First-principles data

C2H6Cd (space group P21/c), 2 GPa by rVV10 => mean atomic volume 9.1 Å³/atom; vs measured: C2H6Cd (P21/c) at ambient pressure: volume 11.16 Å³/atom (150 K, diffraction)
ZnBa2B2O6 (space group R-3m) by GGA-PBEsol => conduction-band effective mass 0.46 m₀
Cu3Pt2Co (space group Pmmm) by r2SCAN meta-GGA => bulk modulus K 196 GPa
SnZrS2Se2, 2D slab, strained +1% along both in-plane axes by WC => electronic DOS in a window of about ±0.2 eV centered on the Fermi energy 0.139 states/eV per atom
Al4Fe5Mn (space group P4/mmm) by GGA-PBEsol => heat of formation -0.28 eV atom⁻¹
ZnHf8 (space group I4/mmm) by GGA-PBEsol => calculated density 13.38 g/cc, average nearest-neighbour interatomic distance 3.051 Å, unit-cell edge length a 9.339 Å, c-axis lattice parameter 4.250 Å, Hf-site bond length averaged over the 14 nearest neighbours 3.246 Å
ordered Sc2Te0.5Se2.5 (space group C2) by DFT-LDA => heat of formation -1.61 eV atom⁻¹
NbW (space group Cmm2) by WC => electronic DOS in a window of about ±0.2 eV centered on the Fermi energy 0.665 states/eV per atom
Zn2Cd2S2SeTe (space group Fmm2) by r2SCAN meta-GGA => median energy of optical excitations 5.631 eV, energy relative to the ordered C2 structure 9.578 meV per atom
CO2 (space group Pbcn), 4 GPa by mTASK => calculated band gap 9.67 eV
ordered Hf0.5Zr0.5SiO4 (space group P-42m) by GGA-PBEsol => calculated band gap 2.11 eV
Al6NiCo5 (space group Cmmm) by r2SCAN meta-GGA => unit-cell edge length a 4.003 Å, cell parameter along the b axis 12.01 Å, c-axis lattice parameter 5.651 Å, calculated density 6.299 g/cc, average nearest-neighbour interatomic distance 2.444 Å
Na2Zn2GeSn (space group P-6m2) by HSE06 hybrid DFT => mean atomic volume 21.2 Å³/atom
ZrAl3-type InPd3 (space group I4/mmm), +1.5% [001] uniaxial strain, lateral dimensions fixed by WC (remark: doubtful: the average over energy may be far from the value at the Fermi level itself, and can even change the other way) => electronic DOS in a window of about ±0.2 eV centered on the Fermi energy 0.443 states/eV per atom
Sn3Np (space group P4/mmm), +1.5% (100) biaxial strain, out-of-plane dimension fixed by MACE-MPA-0 (machine-learned potential) => elastic strain energy 5.922 meV per atom, half-trace of the in-plane stress tensor (compression negative) 2.390 GPa
C2N2Te3 (space group Pnma) by DFT-LDA => calculated smallest direct gap 1.355 eV